DFT results

* C (Fd-3m), -0.8% uniaxial strain along [001]: PBEsol lowest optical phonon at the zone centre (negative if imaginary) 1312 cm⁻¹, mean lattice thermal conductivity at 300 K 2424 W/(m K), lattice thermal conductivity across the c axis at 300 K 2433 W/(m K), lattice thermal conductivity along the c axis at 300 K 2406 W/(m K), mean lattice thermal conductivity at 300 K with a single isotope of each element 3328 W/(m K) [experiment: unstrained C (diamond, Fd-3m): thermal conductivity = 2000 W/(m K) (293 K), thermal conductivity = 19.5 W/(cm K) (300 K)]
* zinc-blende InP (F-43m), at 4 GPa: r2SCAN hole mass (harmonic mean over directions) 0.188 m_e [experiment: InP (sphalerite, F-43m) at ambient pressure: hole mass = 0.4 m_e]
* Ir-Ag compound IrAg (#187): BLYP density of states within about 0.2 eV of the Fermi level 1.122 states/eV per atom, mean Fermi velocity 3.327 10⁵ m/s, Drude plasma energy (mean over directions) 6.255 eV, Drude plasma energy (in the basal plane) 7.419 eV, Drude plasma energy (along c) 2.704 eV, resistivity times mean free path, ρλ (mean over directions) 7.729 10⁻¹⁶ Ω m²
* rock-salt CsF (Fm-3m): PBEsol volume 26.4 Å³ per atom [experiment: volume = 27.11 Å³/atom (diffraction)]
* cubic CaAuBi: PET-OMAD-S (machine-learned potential) bulk modulus 54 GPa
* rhombohedral Sb (R-3m), +2% biaxial strain in the (10-10) plane, other dimensions held: r2SCAN resistivity times mean free path, ρλ (mean over directions) 120.0 10⁻¹⁶ Ω m², energy relative to the unstrained cell 6.335 meV/atom, mean in-plane stress, positive in tension 1.470 GPa
* zincblende AlP (#216), +1% uniaxial strain along [111]: GW (G₀W₀@PBE) computed smallest direct gap 4.029 eV [experiment: unstrained AlP (zincblende, F-43m): smallest direct gap = 3.62 eV (298 K)]
* B2 ScCd (#221): PBEsol bulk modulus 77 GPa
* ordered Sn0.5Ge0.5 (#51): PBE+SOC (remark: doubtful) density of states within about 0.2 eV of the Fermi level 0.090 states/eV per atom
* AuCu3-type LaPd3: PBEsol density of states within about 0.2 eV of the Fermi level 0.238 states/eV per atom, mean Fermi velocity 7.495 10⁵ m/s, Drude plasma energy (mean over directions) 4.569 eV, resistivity times mean free path, ρλ (mean over directions) 18.75 10⁻¹⁶ Ω m²
* VAlB (Cmcm), on the lattice of MoAlB: rev-vdW-DF2 density of states within about 0.2 eV of the Fermi level 0.600 states/eV per atom
* beta-cristobalite-type GeO2 (#122): PBEsol density 3.594 g/cm³, mean distance to the nearest neighbour 1.754 Å, lattice constant a 5.078 Å, lattice constant c 7.498 Å, mean distance from the O site to its 2 nearest neighbours 1.754 Å [experiment: GeO2 (amorphous, vitreous): density = 3.637 g/cm³ (298 K)]